sinoite (disilicon dinitride oxide) / PBE / lattice constant a: 8.966 Å / unit cell dimension b: 5.548 Å / cell length c: 4.896 Å / density ρ: 2.733 g/cm3 / mean nearest-neighbor separation: 1.677 Å; vs lab value: a = 8.871, b = 5.491, c = 4.85 Å (diffraction, on the paper's own axes), density 2.84 g/cm³ (sinoite, calculated density)
TiHfSr2O6 (space group No. 38) / PBEsol / lattice constant a: 7.920 Å / unit cell dimension b: 5.695 Å / cell length c: 5.738 Å / density ρ: 6.385 g/cm3 / mean nearest-neighbor separation: 2.072 Å / shortest Sr–neighbor distance in the first coordination shell: 2.646 Å
BiTaO4 (space group P-4m2) / PBE / lattice constant a: 3.611 Å / cell length c: 5.874 Å / density ρ: 9.839 g/cm3 / mean nearest-neighbor separation: 2.140 Å; vs lab value: BiTaO4 (phase not stated): density 9.149 g/cm³ (from XRD lattice parameters)
TaNbC2 (space group R-3m) / PBEsol / lattice constant a: 3.142 Å / cell length c: 15.41 Å / density ρ: 11.26 g/cm3 / mean nearest-neighbor separation: 2.219 Å
Ge2Bi2SeTe4 (space group No. 8), (001)-plane biaxial strain: +2% / PBEsol / lattice constant a: 13.71 Å / unit cell dimension b: 6.162 Å / cell length c: 9.425 Å / density ρ: 6.783 g/cm3 / mean nearest-neighbor separation: 2.826 Å / shortest Se–neighbor distance in the first coordination shell: 2.819 Å
olivine-type SnMg2S4, +2.4% [010] uniaxial strain / PBE / lattice constant a: 12.98 Å / unit cell dimension b: 7.777 Å / cell length c: 6.249 Å / density ρ: 3.111 g/cm3 / mean nearest-neighbor separation: 2.458 Å / shortest Sn–neighbor distance in the first coordination shell: 2.391 Å; vs lab value: SnMg2S4 (Pnma): a = 12.967, b = 7.511, c = 6.226 Å (single crystal, 296 K, single-crystal X-ray diffraction, on the paper's own axes); unstrained SnMg2S4 (orthorhombic, Pnma): density 3.237 g/cm³ (single crystal, calculated from X-ray cell)
Al4Cu3Pt (space group No. 123), (001)-plane biaxial strain: +1.5% / PBEsol / lattice constant a: 3.139 Å / cell length c: 11.06 Å / density ρ: 7.523 g/cm3 / mean nearest-neighbor separation: 2.605 Å / shortest Pt–neighbor distance in the first coordination shell: 2.640 Å / longest Pt bond length in the first coordination shell: 3.139 Å
V2HgP4O14 (space group No. 2), (010)-plane biaxial strain: -3% / r2SCAN / lattice constant a: 4.689 Å / unit cell dimension b: 7.090 Å / cell length c: 7.802 Å / density ρ: 4.365 g/cm3 / mean nearest-neighbor separation: 1.592 Å / shortest V–neighbor distance in the first coordination shell: 1.921 Å; vs lab value: V2HgP4O14 (P-1): a = 4.848, b = 6.892, c = 8.077 Å (single crystal, single-crystal X-ray diffraction, on the paper's own axes)
dicobalt germanide (Co2Ge) (space group No. 62), (010)-plane biaxial strain: +2% / PBEsol / lattice constant a: 5.059 Å / unit cell dimension b: 3.710 Å / cell length c: 7.291 Å / density ρ: 9.246 g/cm3 / mean nearest-neighbor separation: 2.350 Å / shortest Co–neighbor distance in the first coordination shell: 2.333 Å; vs lab value: Co2Ge (orthorhombic Co2Si-type, Pnma): a = 5.02, b = 3.82, c = 7.26 Å (XRD, on the paper's own axes); unstrained Co2Ge (hexagonal, P63/mmc): density 8.91 g/cm³ (theoretical)
hexagonal GST / rev-vdW-DF2 / lattice constant a: 4.276 Å / cell length c: 17.14 Å / density ρ: 6.284 g/cm3 / mean nearest-neighbor separation: 3.002 Å / shortest Ge–neighbor distance in the first coordination shell: 2.987 Å / longest Ge bond length in the first coordination shell: 3.010 Å; vs lab value: a = 4.2, c = 17.2 Å (stable trigonal, electron diffraction), density 6.441 g/cm³ (trigonal, X-ray density)
copper tungstate (CuWO4) (space group No. 2) / PBE / lattice constant a: 4.853 Å / unit cell dimension b: 4.940 Å / cell length c: 6.057 Å / density ρ: 7.260 g/cm3 / mean nearest-neighbor separation: 1.869 Å / shortest Cu–neighbor distance in the first coordination shell: 1.938 Å; vs lab value: a = 4.709, b = 5.845, c = 4.884 Å (triclinic cuproscheelite, powder x-ray diffraction, on the paper's own axes), density 7.5 g/cm³ (298 K)
Bi5Hf3La (space group No. 189), 1.5 GPa / PBE / lattice constant a: 9.526 Å / cell length c: 4.495 Å / density ρ: 8.082 g/cm3 / mean nearest-neighbor separation: 2.857 Å / shortest Hf–neighbor distance in the first coordination shell: 2.794 Å / longest Hf bond length in the first coordination shell: 2.857 Å
Mg7SiN6 (space group No. 72), (001)-plane biaxial strain: -1.6% / PBE / lattice constant a: 5.402 Å / unit cell dimension b: 10.11 Å / cell length c: 11.68 Å / density ρ: 2.938 g/cm3 / mean nearest-neighbor separation: 1.973 Å / shortest N–neighbor distance in the first coordination shell: 1.757 Å
Pd2BaP2 (space group No. 123), 2 GPa / PBE / lattice constant a: 4.268 Å / cell length c: 5.601 Å / density ρ: 6.707 g/cm3 / mean nearest-neighbor separation: 2.630 Å / shortest P–neighbor distance in the first coordination shell: 2.417 Å / longest P bond length in the first coordination shell: 2.453 Å; vs lab value: Pd2BaP2 (CeMg2Si2 type, P4/mmm) at ambient pressure: a = 4.256, c = 5.647 Å (powder)
WMo2VSe8 (space group P-6m2), +1% biaxial strain in the (0001) plane / PBE+D3(BJ) / lattice constant a: 3.315 Å / cell length c: 25.11 Å / density ρ: 7.355 g/cm3 / mean nearest-neighbor separation: 2.523 Å / shortest Mo–neighbor distance in the first coordination shell: 2.533 Å / longest Mo bond length in the first coordination shell: 2.533 Å
Al2SbBi (space group No. 6), ordered Pm structure with 44% unlike-atom pairs / PBEsol / lattice constant a: 7.654 Å / unit cell dimension b: 4.429 Å / cell length c: 10.83 Å / density ρ: 5.219 g/cm3 / mean nearest-neighbor separation: 2.691 Å / angle between the a and c axes of the conventional cell: 90.07 deg
Ga2Cu9Au (space group No. 156), (0001)-plane biaxial strain: +1.6% / PBE / lattice constant a: 2.773 Å / cell length c: 24.74 Å / density ρ: 9.157 g/cm3 / mean nearest-neighbor separation: 2.585 Å / shortest Au–neighbor distance in the first coordination shell: 2.773 Å / longest Au bond length in the first coordination shell: 2.782 Å
PZT 50/50 (Pb2ZrTiO6) (space group No. 38) / LDA / lattice constant a: 3.987 Å / unit cell dimension b: 7.944 Å / cell length c: 8.248 Å / density ρ: 8.257 g/cm3 / mean nearest-neighbor separation: 2.027 Å / shortest Zr–neighbor distance in the first coordination shell: 1.970 Å
CsRbH2 (space group P4/mmm) / PBEsol / lattice constant a: 3.623 Å / cell length c: 7.259 Å / density ρ: 3.842 g/cm3 / mean nearest-neighbor separation: 3.121 Å
MnP-type tungsten phosphide, 6 GPa / PBE / lattice constant a: 5.696 Å / unit cell dimension b: 3.229 Å / cell length c: 6.228 Å / density ρ: 12.46 g/cm3 / mean nearest-neighbor separation: 2.461 Å / shortest W–neighbor distance in the first coordination shell: 2.461 Å; vs lab value: WP (Pnma): a = 5.717, b = 3.238, c = 6.219 Å (diffraction, on the paper's own axes); WP (MnP-type, Pnma) at ambient pressure: density 12.3 g/cm³
WMoO5 (space group No. 107), 15 GPa / PBE / lattice constant a: 5.261 Å / cell length c: 7.950 Å / density ρ: 5.430 g/cm3 / mean nearest-neighbor separation: 1.835 Å / shortest O–neighbor distance in the first coordination shell: 1.785 Å / longest O bond length in the first coordination shell: 1.872 Å
Pb5AgLa (space group No. 123) / PBEsol / lattice constant a: 4.997 Å / cell length c: 8.036 Å / density ρ: 10.62 g/cm3 / mean nearest-neighbor separation: 3.122 Å / shortest La–neighbor distance in the first coordination shell: 3.444 Å / longest La bond length in the first coordination shell: 4.018 Å
GeSi5N8 (space group Pm), -1% biaxial strain in the (010) plane / r2SCAN / lattice constant a: 7.586 Å / unit cell dimension b: 2.946 Å / cell length c: 7.606 Å / density ρ: 3.660 g/cm3 / mean nearest-neighbor separation: 1.726 Å / shortest Si–neighbor distance in the first coordination shell: 1.702 Å
SnGeTe2 (space group R-3m) / r2SCAN / lattice constant a: 4.358 Å / cell length c: 21.43 Å / density ρ: 6.309 g/cm3 / mean nearest-neighbor separation: 3.052 Å / shortest Ge–neighbor distance in the first coordination shell: 3.016 Å / longest Ge bond length in the first coordination shell: 3.016 Å